In experiments on NaH (Fm-3m), the volume is 14.53 Å³/atom (diffraction). When B1 NaH is calculated with DFT (PBEsol), the cell volume per atom is 13.7 Å3/atom.

Experiment gives CuInTe2 (I-42d) a volume of 29.33 Å³/atom (diffraction). We ran DFT-LDA on CuInTe2 (space group I-42d) and found that its cell volume per atom is 28.7 Å3/atom.

Experimentally, Ag (Fm-3m) at ambient pressure has a volume of 17.06 Å³/atom (diffraction). We ran GFN1-xTB (tight binding) on Ag (space group Fm-3m) (at 9 GPa) and found that its cell volume per atom is 17.7 Å3/atom.

We ran DFT (PBEsol) on YNi2B2C (space group I4/mmm) (-3% biaxial strain in the (001) plane) and found that its cell volume per atom is 10.2 Å3/atom.

When unstrained SiC (P63mc) is measured, the volume is 10.34 Å³/atom (diffraction). We ran DFT (PBE) on 2H-SiC (space group P63mc) (+1.5% biaxial strain in the (10-10) plane) and found that its cell volume per atom is 10.8 Å3/atom.

In the lab, La (Fm-3m) shows a volume of 37.03 Å³/atom (diffraction). When fcc La (space group Fm-3m) is calculated with DFT (PBEsol), the cell volume per atom is 34.2 Å3/atom.

In the lab, Ca2 I1 P1 (R-3m) shows a volume of 29.75 Å³/atom (diffraction). When Ca2 I1 P1 (space group R-3m) is calculated with DFT (PBEsol), the cell volume per atom is 28.5 Å3/atom.

When double perovskite Cs2AgInBr6 (space group Fm-3m) is calculated with WC, the cell volume per atom is 32.9 Å3/atom.

In experiments on ZnS (F-43m), the volume is 19.09 Å³/atom (diffraction). When zinc blende ZnS is calculated with AM05, the cell volume per atom is 19.7 Å3/atom.

When gamma-MoC (space group P-6m2) (at 10 GPa) is calculated with PET-OMAD-S (machine-learned potential), the cell volume per atom is 9.9 Å3/atom.

When CdZn2S3 (space group I-4m2) is calculated with PET-OMat-S (machine-learned potential), the cell volume per atom is 22.0 Å3/atom.

When HfZr3Al2C2 (space group P3m1) is calculated with DFT (PBEsol), the cell volume per atom is 16.8 Å3/atom.

When ordered BaSe0.75S0.25 (space group Pm-3m) is calculated with PET-OMAD-S (machine-learned potential), the cell volume per atom is 34.5 Å3/atom.

When NbSiC2 (space group P-4m2) is calculated with DFT-LDA, the cell volume per atom is 12.0 Å3/atom.

As measured, unstrained CaCd2P2 (P-3m1) has a volume of 22.28 Å³/atom (diffraction). When CaCd2P2 (space group P-3m1) (-1.2% biaxial strain in the (0001) plane) is calculated with DFT (PBEsol), the cell volume per atom is 21.4 Å3/atom.

We ran Stillinger-Weber (force field) on ordered ZnS0.5Se0.5 (space group P-4m2) and found that its cell volume per atom is 21.5 Å3/atom.